Calculated properties

When Pd [#229] is calculated with PW91, the cell volume per atom is 15.4 Å³ per atom. Measurements on Pd (Fm-3m) find a volume of 14.71 Å³/atom (diffraction). We ran PET-MAD-S 1.6 (machine-learned potential) on rammelsbergite (NiAs2) [#58] ((001)-plane biaxial strain: +0.8%) and found that its cell volume per atom is 16.5 Å³ per atom. Experimentally, unstrained NiAs2 (Pnnm) has a volume of 16.29 Å³/atom (diffraction). We ran DFT-PBEsol on La2CoTi3O10 [#119] and found that its maximum site-projected spin moment is 2.552 μ_B. We ran DFT (r2SCAN) on LaIn3 [#221] and found that its cell volume per atom is 27.0 Å³ per atom. We ran DFT-PBE on Bi2PbTiO6 [Pmm2] and found that its computed E_g is 1.38 eV. We ran DFT-PBEsol on ordered Sn0.125Ge0.125Si0.75O2 [#5] ((010)-plane biaxial strain: +2%) and found that its maximum distance from O to its first-shell neighbors is 1.768 Å and its strain perpendicular to the (010) plane is -0.049 %. We ran LAK on CoFeF4 [#65] and found that its maximum site-projected spin moment is 3.733 μ_B. We ran GW (G0W0 from LDA) on CuAu-ordered GaAs0.5P0.5 and found that its computed minimum direct band gap is 1.636 eV. In the lab, GaAs0.5P0.5 (alloy, F-43m) shows a smallest direct gap of 2.04 eV (polycrystal, 1e+17 carriers per cm³, 300 K, electroreflectance). We ran DFT-PBE on TiRuV4W2O20 [#6] (under uniaxial strain of +2.4% in the [001] direction, other dimensions fixed) and found that its elastic strain energy is 3.392 meV atom⁻¹ and its uniaxial normal stress (compression negative) is 2.874 GPa. When Ba2HgB2O6 [#166] is calculated with MACE-MPA-0 (machine-learned potential), the cell volume per atom is 14.7 Å³ per atom. We ran PET-OMAD-S (machine-learned potential) on InGa5P6 [#156] and found that its elastic stiffness constant C44 is 33.84 GPa. We ran DFT (LDA) on GaAlO3 [#155] and found that its conduction-band effective mass is 0.32 mₑ. We ran DFT (LDA) on MnZnS2 [Cm] (+1% biaxial strain in the (010) plane) and found that its net magnetic moment μ is 0.00 μB/atom. When HfSSe [#12] (sheared by +2.25% between the [010] and [001] axes) is calculated with DFT (LDA), the computed minimum direct band gap is 0.259 eV. When TaSbO5 [#107] is calculated with DFT-PBE, the conduction-band effective mass is 0.90 mₑ. We ran PET-MAD-S 1.6 (machine-learned potential) on ordered AgInSe0.5Te1.5 [#6] (58% unlike-species pairs, Pm ordering) and found that its ΔE_f is -0.38 eV/atom. We ran EAM (force field) on FeCo2Ni [#139] and found that its cell volume per atom is 11.2 Å³ per atom. When MoPO5 [#85] is calculated with DFT-PBEsol, the lattice constant a is 6.221 Å, the cell parameter along the c axis is 4.192 Å, the mass density is 4.236 g/cm^3 and the average nearest-neighbor distance is 1.583 Å. When it is measured, a = 6.204, c = 4.3 Å (tetragonal, single crystal, single-crystal x-ray diffraction) and the density is 4.19 g/cm³ (single crystal, X-ray density, X-ray diffraction). We ran DFT (r2SCAN) on Nb3W3C2N4 [#8] ((001)-plane biaxial strain: +0.75%) and found that its cell volume per atom is 10.6 Å³ per atom. We ran GLLB-SC on Cs2Al2SO3 [#166] and found that its computed minimum direct band gap is 6.655 eV. We ran GLLB-SC on CuI [P3m1] (-2% biaxial strain in the (0001) plane) and found that its conduction-band effective mass is 0.24 mₑ. As measured, unstrained CuI (cubic (Td)) has an electron mass of 0.3 m_e (single crystal). We ran DFT-PBE on Ba2Mn2Sb3Bi [#107] ((001)-plane biaxial strain: +3%) and found that its computed E_g is 0.00 eV. We ran DFT-PBE on InGa2Al3N6 [Cm] and found that its cell volume per atom is 11.8 Å³ per atom. We ran DFT-PBEsol on TiTa2 [#164] and found that its cell volume per atom is 17.3 Å³ per atom.